Compound; Space group; Case; Functional; Result; expt.
CdI2-type PdTe2; -; -; DFT (PBEsol); "length of lattice vector a 4.039 Å; lattice parameter c 5.073 Å; D_calc 8.377 g/cm3; average nearest-neighbour interatomic distance 2.697 Å"; a = 4.037 Å (trigonal 1T (CdI2 type), single crystal, X-ray diffraction), density = 8.29 g/cm³ (CdI2 type, polycrystal)
antiperovskite La3InN; Pm-3m, #221; -; DFT (PBEsol); "length of lattice vector a 5.064 Å; D_calc 6.977 g/cm3; average nearest-neighbour interatomic distance 2.742 Å"; a = 5.129 Å (powder X-ray diffraction), density = 6.821 g/cm³ (cubic, calculated from X-ray lattice parameter)
InAlN2; P3m1, #156; +0.8% (0001) biaxial strain; DFT (PBEsol); "length of lattice vector a 3.333 Å; lattice parameter c 5.429 Å; D_calc 5.397 g/cm3; average nearest-neighbour interatomic distance 1.960 Å; shortest center-to-vertex distance in the In coordination polyhedron 2.101 Å; longest In bond length in the first coordination shell 2.181 Å"; -
Co4GeSi3; R3; -; DFT (PBEsol); "length of lattice vector a 6.256 Å; lattice parameter c 7.713 Å; D_calc 7.483 g/cm3; average nearest-neighbour interatomic distance 2.313 Å"; -
ScInN2; R3m, #160; -; DFT (PBEsol); "length of lattice vector a 3.487 Å; lattice parameter c 16.88 Å; D_calc 5.264 g/cm3; average nearest-neighbour interatomic distance 2.102 Å; shortest center-to-vertex distance in the N coordination polyhedron 2.074 Å; longest N bond length in the first coordination shell 2.170 Å"; -
wurtzite GaN; P63mc; -3% biaxial strain in the (0001) plane; DFT (PBEsol); "length of lattice vector a 3.087 Å; lattice parameter c 5.265 Å; D_calc 6.398 g/cm3; average nearest-neighbour interatomic distance 1.913 Å; shortest center-to-vertex distance in the Ga coordination polyhedron 1.913 Å; longest Ga bond length in the first coordination shell 1.939 Å"; "unstrained GaN (hexagonal, P63mc): a = 3.18, c = 5.17 Å (300 K); unstrained GaN (wurtzite, P63mc): density = 6.1 g/cm³ (300 K)"
2H-SiC; -; -1.6% (11-20) biaxial strain; DFT (PBEsol); "length of lattice vector a 3.043 Å; lattice parameter c 4.966 Å; D_calc 3.307 g/cm3; average nearest-neighbour interatomic distance 1.862 Å; shortest center-to-vertex distance in the Si coordination polyhedron 1.862 Å; longest Si bond length in the first coordination shell 1.873 Å"; "unstrained SiC (2H wurtzite, P63mc): density = 3.2 g/cm³ (single crystal, X-ray density, X-ray diffraction); unstrained SiC (wurtzite, P63mc): a = 3.076, c = 5.048 Å (298 K)"
K2S; Fm-3m; -; DFT (PBEsol); "length of lattice vector a 7.344 Å; D_calc 1.849 g/cm3; average nearest-neighbour interatomic distance 3.180 Å"; a = 7.406 Å (cubic), density = 1.81 g/cm³ (cubic, 298 K)